Computed values

* Ba2LuBiO6 (Fm-3m): r2SCAN minimum optical phonon frequency ω_min at the Γ point (imaginary modes negative) -85.69 cm-1, orientationally averaged electronic relative permittivity εr,∞ 4.566, static refractive index n(0) averaged over directions 2.137, signed birefringence (nε − nω) 0.000
* Ge2BiSbSe5 (Cm), +1% uniaxial strain along [100]: r2SCAN d_max from Se to its first coordination shell 3.459 Å
* GeSb4Se7 (P-3m1), +3% shear strain between [1-100] and [0001]: rVV10 (remark: without LO-TO splitting) highest-frequency Γ mode without LO–TO splitting 194 cm-1
* HfTi4VN6 (P3m1): PET-OMat-S (machine-learned potential) formation energy per atom -1.64 eV/atom
* Y6WO12 (R-3): PBEsol minimum optical phonon frequency ω_min at the Γ point (imaginary modes negative) 110.3 cm-1
* Sr2SiS4 (Ama2): LDA calculated band gap Eg 3.14 eV [observed: Sr2SiS4 (P21/m): optical gap 4.35 eV (roughly, the onset of absorption, at an unstated temperature, by diffuse reflectance, on a powder)]
* CaLaSi2 (Cmcm): HSE06 DOS within ~0.2 eV of EF 0.400 states/eV per atom
* NbCu5 (F-43m), on the lattice of ZrCu5: r2SCAN (remark: doubtful) intrinsic resistivity at 300 K 87.4 micro-ohm cm
* NaSrP (R-3m): r2SCAN unit cell dimension a 4.901 Å, cell parameter along the c axis 25.87 Å, D_calc 2.621 g/cm^3, mean NN distance 2.959 Å
* B4PAs2Sb (R3m), -0.5% biaxial strain in the (11-20) plane: r2SCAN total energy per atom referenced to zero strain 0.781 meV per atom, average in-plane stress (σxx + σyy)/2 (tensile > 0) -1.774 GPa
* MnP-type NiSi: LAK DOS within ~0.2 eV of EF 0.293 states/eV per atom
* V2In (I4/mmm): vdW-DF3-opt1 DOS within ~0.2 eV of EF 0.706 states/eV per atom, ⟨vF⟩ 3.462 10⁵ m/s
* RbInF2Cl2 (P4/mmm), on the lattice of CsInF2Cl2: PBEsol calculated smallest direct gap 3.323 eV
* Zr2V3Ir (R-3m): r2SCAN minimum optical phonon frequency ω_min at the Γ point (imaginary modes negative) 149.0 cm-1
* Ti2SbP (P63/mmc): r2SCAN ρph(300 K) in the ab plane 33.80 micro-ohm cm, ρph(300 K) along c 27.70 micro-ohm cm, total EPC strength λ 0.138, electronic MFP λe (T = 300 K) 11.74 nm
* InAlS2 (I4/mcm): SCAN+rVV10 DOS within ~0.2 eV of EF 0.042 states/eV per atom